First-principles data

crystal & space group & case & functional & volume [Å^3/atom] & experiment \\
\hline
In1 Sn1 Te4 Tl1 & I222 & - & r2SCAN+rVV10 & 36.8 & - \\
Ir2 Sn3 Te3 & R-3 & no spin & r2SCAN+rVV10 & 25.8 & - \\
Ge1 Li2 Te2 & P-3m1 & - & r2SCAN+rVV10 & 24.3 & - \\
WI4F2 & C2/m & - & r2SCAN+rVV10 & 30.0 & - \\
Au1 K1 Te1 & Pmma & - & r2SCAN+rVV10 & 32.8 & Au1 K1 Te1 (P63/mmc): volume = 30.36 Å³/atom (diffraction) \\
B1 Li1 O4 Si1 & I-4 & - & DFT (r2SCAN) & 9.4 & volume = 9.29 Å³/atom (diffraction) \\
Cl6 Cs2 K1 Y1 & Fm-3m & - & r2SCAN+rVV10 & 33.9 & - \\
La2ZnCoO6 & R-3 & - & r2SCAN+U & 11.6 & - \\